Computed values

Compound; Space group; lab value; Theory; Remark; Result
YbRu2Si2; I4/mmm; -; r2SCAN meta-GGA; -; "CIELAB lightness L* 74; CIE 1976 a* coordinate -3; b* value 6; C* 7"
CrTbO4; I4_122; CrTbO4 (I41/a): ordered moment = 1.089 μB (for Cr, 2 K, neutron powder diffraction); HSE06 hybrid DFT; 4f moments left out; maximum absolute site-projected moment within Cr spheres 0.79 μ_B
C13H11ClCuN3; Cmc2_1; -; r2SCAN+rVV10; -; "bandgap pressure coefficient α_P -190 meV/GPa; theoretical ∂E_g/∂(ln V) 2.69 eV; theoretical direct-gap volume deformation potential a_V 2.58 eV; bulk modulus −V(∂P/∂V) 14.1 GPa"
FeTeBr7; P1; -; r2SCAN+U+rVV10; -; "elastic stiffness C24 -0.1 GPa; elastic stiffness C25 -0.7 GPa; elastic stiffness C26 -0.5 GPa; elastic stiffness C34 0.4 GPa; elastic stiffness C35 0.1 GPa; elastic stiffness C36 0.0 GPa"
Hg3AsSe4I; P6_3mc; -; r2SCAN+rVV10; -; "average Hg Bader charge 0.42 e; average As Bader charge 0.54 e; average Se Bader charge -0.34 e; average I Bader charge -0.43 e"
MnO2; R-3m; MnO2 (pyrolusite, P42/mnm): band gap = 0.25 eV; HSE06 hybrid DFT; -; theoretical min. direct gap 3.52 eV
Pd3Sb; I4/mmm; -; r2SCAN meta-GGA; -; "Pd 4d electron count per atom (filled states) 9.4; E_F-referenced center of mass of the occupied Pd 4d partial DOS -2.86 eV; Sb 5s electron count per atom (filled states) 1.6; E_F-referenced center of mass of the occupied Sb 5s partial DOS -9.86 eV; Sb 5p electron count per atom (filled states) 3.1; E_F-referenced center of mass of the occupied Sb 5p partial DOS -4.66 eV"
Bi2Ac5O10Cl; C2/m; -; r2SCAN shifted to the HSE06 gap; -; "principal index of refraction at λ = 589 nm with vibration direction 5° from c 2.05; refractive index for 589 nm light polarised parallel to the b-axis 2.09; n (λ = 589 nm, E nearly ⊥ bc) 2.10"